Formula & Symmetry & System & Method & Theoretical smallest direct gap [eV] & experiment \\
\hline
Mg2TiSiO6 & R3 & - & PBEsol0 & 6.029 & - \\
AgBiNH & R3m & - & rev-vdW-DF2 & 1.181 & - \\
monoclinic GaAl6P7 & No. 8 & under biaxial strain of -3% in the (010) plane, other dimensions fixed & mBJ & 2.377 & - \\
trigonal Al4TeSe2S & No. 156 & +2.25% [1-100]/[0001] shear strain & HSEsol & 2.021 & - \\
fluorite TiO2 & - & - & DFT-HSE06 & 3.247 & TiO2 (anatase, I41/amd): smallest direct gap = 3.98 eV (experiment quoted from earlier work) \\
monoclinic Hf3ZrO8 & No. 12 & biaxially strained by -1% in the (001) plane & DFT (LDA) & 3.773 & - \\
Zn2SSe & P3m1 & - & RPBE & 1.474 & - \\
orthorhombic YSc2In2N5 & No. 44 & - & DFT (LDA) & 0.908 & - \\